Computed values

Calculations on BaSr2Pd2Cd2 (C2/c) with PET-OMat-S (machine-learned potential) yield a volume of 31.1 Å³ per atom.

Calculations on ZnPbSe2 (P4/mmm) with r2SCAN+SOC yield a volume of 24.4 Å³ per atom.

With PET-OMat-S (machine-learned potential), we obtain for O6Sc3V (R3) a volume of 11.6 Å³ per atom.

Calculations on WGe2 (Fmmm) with PBEsol yield a volume of 14.9 Å³ per atom.

Calculations on Al6CuLi3Ni2Zr6 (P-6) with PBEsol yield a volume of 16.4 Å³ per atom.

Calculations on ordered HfSi0.25Ge0.75 (Pm-3m) with PBEsol yield a volume of 19.3 Å³ per atom.

Calculations on VGeO4 (I41md) with r2SCAN yield a volume of 9.5 Å³ per atom.

Calculations on ordered Hf0.5Zr1.5Se3 (R3) with PET-MAD-S 1.6 (machine-learned potential) yield a volume of 23.8 Å³ per atom.

Calculations on In2PtSc (I4/mmm) with SevenNet-0 (machine-learned potential) (remark: doubtful: it relaxed to a cell whose proportions differ from the given one's by over 8%) yield a volume of 21.3 Å³ per atom.

As measured, TiAu (Pm-3m) has a volume of 17.23 Å³/atom (diffraction). With r2SCAN, we obtain for B19 TiAu (Pmma) a volume of 16.9 Å³ per atom.

Calculations on GaKTe2 (I-42d) with r2SCAN yield a volume of 36.4 Å³ per atom.

With PET-OMat-S (machine-learned potential), we obtain for YS2 (C2/m) a volume of 23.1 Å³ per atom.

Calculations on BeF3Rb (P212121) with PBEsol yield a volume of 16.4 Å³ per atom.

Calculations on HfZrN2 (Pmmn) with PBEsol yield a volume of 11.6 Å³ per atom.

With PBEsol, we obtain for MnTiV2 (Immm) a volume of 12.9 Å³ per atom.

Calculations on ordered SrS0.8Se0.2 (C2/m) with PBEsol yield a volume of 27.2 Å³ per atom.

Calculations on La4N4NiPd (Cmmm) with PET-OMat-S (machine-learned potential) yield a volume of 17.6 Å³ per atom.

With SevenNet-l3i5 (machine-learned potential), we obtain for Al4CuEu2Ni (Pm) a volume of 19.9 Å³ per atom.

Calculations on NiSn2 (Pnma) with r2SCAN yield a volume of 20.1 Å³ per atom.

Calculations on Cr2CuN (Pmmn) with PET-OMat-S (machine-learned potential) yield a volume of 10.3 Å³ per atom.

With PET-OMat-S (machine-learned potential), we obtain for As2Ni8Sn (P-1) a volume of 12.5 Å³ per atom.

Calculations on CaZn3RuO6 (R-3c) with PBEsol yield a volume of 12.1 Å³ per atom.

Experimentally, NpSeO5 (P21/m) has a volume of 15.07 Å³/atom (296 K, diffraction). With r2SCAN+D3(BJ), we obtain for NpSeO5 (P21/m) a volume of 14.8 Å³ per atom.

Calculations on Bi2CoHf4 (I4/mcm) with r2SCAN yield a volume of 22.4 Å³ per atom.

Calculations on Al5CoRh4 (P4/mmm) with r2SCAN+rVV10 yield a volume of 12.8 Å³ per atom.

With PBEsol, we obtain for CaLaSi2 (Cmcm) a volume of 24.0 Å³ per atom.

With PET-OMAD-S (machine-learned potential), we obtain for ordered Sr0.8Ca0.2S (I4/mmm) a volume of 25.8 Å³ per atom.

Calculations on Cd3Hg2S2Se4Zn (P1) with r2SCAN yield a volume of 26.8 Å³ per atom.

With r2SCAN, we obtain for ordered TiTa0.5Nb1.5 (P-1) a volume of 17.7 Å³ per atom.

With PBEsol, we obtain for Na2LiNb3Rh3In3 (Imm2) a volume of 16.3 Å³ per atom.

Calculations on In4Pd (P4/nbm) with PBEsol yield a volume of 22.9 Å³ per atom.

With PBEsol, we obtain for K2AlF6 (P-3m1) a volume of 13.9 Å³ per atom.